Simulation summary

Crystal & Space group & Functional & Calculated band gap [eV] & experiment \\
\hline
AuCsO₂ & Cmcm, orthorhombic & HSE06 & 3.33 & - \\
OsRb₂O₄ & I4/mmm, tetragonal & r2SCAN & 0.00 & - \\
Eu₃BN₂Cl₃ & C2, monoclinic & r2SCAN & 0.35 & - \\
cotunnite-type BaH₂ & - & GW (G0W0 from HSE06) & 5.09 & - \\
SrGeO₃ & Pm3̄m, cubic & DD-r²SCANH with spin-orbit coupling & 3.14 & band gap = 2.8 eV (cubic perovskite) \\
Cr₄Na₃O₁₂ & R3, rhombohedral & r²SCAN+U & 1.83 & - \\
β-ThCl₄ & - & HSE06 & 5.32 & - \\
Mn₂ReCrH₂ & C2/m, monoclinic & PBE & 0.00 & - \\
γ-CuBr & F4̄3m, cubic & r²SCANh & 1.79 & band gap = 3.0 eV \\
CsBiS₂O₈ & P3̄, trigonal & HSE06 & 6.09 & - \\
AgAl3Te5 & Cc & r2SCAN & 1.91 & - \\
TlI & R3̄, rhombohedral & HSE06 & 2.56 & TlI (Cmcm): band gap = 2.87 eV (single crystal, 2 K, polarised reflectance) \\